Calculated properties

[DFT-r2SCAN] Ni2 Pd1 Pt1 (Cmmm): calculated band gap = 0.00 eV
[DFT-HSE06] B4 Ni1 (R-3m): K_0 = 264 GPa
[rMS-RPBEl] Mg6NiPtPd4 (I4/mmm), +1.6% uniaxial strain along [001], other dimensions held: electronic DOS in a window of about ±0.4 eV centered on the Fermi energy = 0.295 states/eV per atom
[DFT (LDA)] lutetium monotelluride (P-6m2): volume = 25.7 Å3/atom [expt.: LuTe (Fm-3m): volume 26.48 Å³/atom (diffraction)]